{"formula": "Hg2CdSe3", "sg": "Cc", "xc": "r2SCAN", "energy of formation [eV per atom]": -0.42}
{"formula": "Ca4Al2Si2O11", "sg": "C2", "xc": "r2SCAN", "energy of formation [eV per atom]": -3.29}
{"formula": "ordered Hg0.25Zn0.75Te", "sg": "Pmn21", "xc": "r2SCAN+rVV10", "energy of formation [eV per atom]": -0.43}
{"formula": "Dy2NiSi2", "sg": "C2/m", "xc": "r2SCAN+rVV10", "energy of formation [eV per atom]": -0.89}
{"formula": "ThMn4Al8", "sg": "I4/mmm", "xc": "r2SCAN", "energy of formation [eV per atom]": -0.35}
{"formula": "Zr4Ga2AlC6", "sg": "P63/mmc", "case": "no spin", "xc": "r2SCAN", "energy of formation [eV per atom]": -0.54}
{"formula": "LiGa", "sg": "Fd-3m", "xc": "r2SCAN", "energy of formation [eV per atom]": -0.36, "experiment": "formation enthalpy = -69 kJ/mol, or -0.36 eV per atom (by direct reaction calorimetry)"}
{"formula": "Pt9Zn2Sb", "sg": "P4/mmm", "xc": "LDA", "energy of formation [eV per atom]": -0.30}
{"formula": "Cs2K2OCl2", "sg": "I4/mmm", "xc": "r2SCAN+rVV10", "energy of formation [eV per atom]": -1.85}
{"formula": "La2Mo3O12", "sg": "C2/c", "xc": "HSE06", "energy of formation [eV per atom]": -2.56, "experiment": "formation enthalpy = -4324 kJ/mol (monoclinic)"}
{"formula": "Ac7Rh5", "sg": "Cmcm", "xc": "r2SCAN", "energy of formation [eV per atom]": -0.62}
{"formula": "CaSn3", "sg": "Pm-3m", "xc": "r2SCAN+rVV10", "energy of formation [eV per atom]": -0.41, "experiment": "formation enthalpy = -43 kcal/mol (298 K)"}
{"formula": "LiMg2", "sg": "P-3m1", "xc": "r2SCAN", "energy of formation [eV per atom]": -0.01}
{"formula": "Mg2PtAl", "sg": "P63/mmc", "xc": "r2SCAN+rVV10", "energy of formation [eV per atom]": -0.73}
{"formula": "P4O7S", "sg": "P-1", "xc": "r2SCAN", "energy of formation [eV per atom]": -1.69}
{"formula": "Pr3P2Se", "sg": "P-3m1", "xc": "r2SCAN", "energy of formation [eV per atom]": -1.96}